Simulation summary

Compound, Symmetry, Case, Method, Remark, Result, measured
Cd6SSe2Te3, "P3m1, trigonal", -, WC, doubtful: it includes the strain energy of another functional's geometry, ΔE_f -0.43 eV per atom, -
AuCd-type IrMo, -, under biaxial strain of +2% in the (001) plane, HSEsol+SOC, -, electronic density of states near the Fermi level (within about 0.2 eV) 0.519 states/eV per atom; avg. Fermi velocity v_F 6.345 10⁵ m/s; strain-induced change in total energy 26.43 meV/atom; direction-averaged in-plane stress σ_ip (positive for tension) 14.34 GPa, -
Ni2Cu3, "C2/m, monoclinic", cell parameters taken from Mo3Ni2, r²SCAN, -, min. optical phonon freq. at Γ (imag. as negative) 33.97 cm^-1, -
AgPtSr2N, "P4/mmm, tetragonal", -, HSE06, without LO-TO splitting, maximum zone-center phonon frequency (no LO-TO splitting) 744 cm^-1, -
MoWSi2C4, P3m1, -, r²SCAN, -, ΔE_f 0.13 eV per atom, -
CrInO2, "R-3m, rhombohedral", under biaxial strain of +1% in the (11-20) plane, r²SCAN, -, min. optical phonon freq. at Γ (imag. as negative) 68.53 cm^-1, -
LuInRb2S4, "P2/m, monoclinic", -, optPBE-vdW, -, ΔE_f -1.51 eV per atom, -
PSI, "C2/m, monoclinic", -, rVV10, -, ΔE_f -0.27 eV per atom, -
1T-palladium disulfide, "P-3m1, trigonal", -, r²SCAN+D3(BJ), -, cell volume per atom 17.3 Å³ per atom, PdS2 (Pbca): volume 18.99 Å³/atom (diffraction)
Pt3CoCa2, "C2/m, monoclinic", -, PBEsol+DMFT, -, highest long-lived on-site d-electron moment in the paramagnetic (PM) phase 0.786 Bohr magnetons; largest instantaneous d-shell magnetic moment 1.571 Bohr magnetons; quasiparticle mass enhancement 1.714, -
Al3GaP3Sb, "Cm, monoclinic", -, r²SCAN, without LO-TO splitting, maximum zone-center phonon frequency (no LO-TO splitting) 423 cm^-1, -
GaRh6Mo, "P4/mmm, tetragonal", -, PBEsol, -, ΔE_f -0.33 eV per atom, -
BaCa3Te4, Pm-3m, -, PBEsol, -, static ε_r 16.1, -
TiCu3LiTe4, "P-43m, cubic", "+4.5% (111) biaxial strain, out-of-plane dimension fixed", HSE06, -, theoretical energy gap 1.83 eV, "unstrained TiCu3LiTe4 (P-43m): band gap 1.34 eV (powder, diffuse reflectance)"
RhRuSr2Si2, "P-4m2, tetragonal", -, r²SCAN+rVV10, doubtful: it includes the strain energy of another functional's geometry, ΔE_f -0.73 eV per atom, -
AlGa4CuTe8, "P-42m, tetragonal", -, LDA, -, elastic stiffness coefficient c44 28.45 GPa; isotropic Poisson ratio (VRH) 0.264; longitudinal sound velocity v_l (polycrystalline) 3.483 km/s; transverse sound velocity v_t of the polycrystalline aggregate 1.973 km/s; Debye temperature Θ_D from the average sound velocity 212.9 K, -